{"formula": "AgBF4", "sg": "Cmcm", "xc": "LDA", "V/N [Å^3/atom]": 12.2, "experimental value": "AgBF4 (Pnma): volume 12.09 Å³/atom (diffraction)"}
{"formula": "cubic SrPb3", "sg": "No. 221", "xc": "LDA", "V/N [Å^3/atom]": 29.0, "experimental value": "SrPb3 (P4/mmm): volume 30.84 Å³/atom (diffraction)"}
{"formula": "Au3InSb", "sg": "P2/m", "xc": "GGA-PBEsol", "V/N [Å^3/atom]": 21.6}
{"formula": "Mg4VN4", "sg": "P-43m", "case": "spins alternating (110) planes", "xc": "GGA-PBEsol", "V/N [Å^3/atom]": 12.1}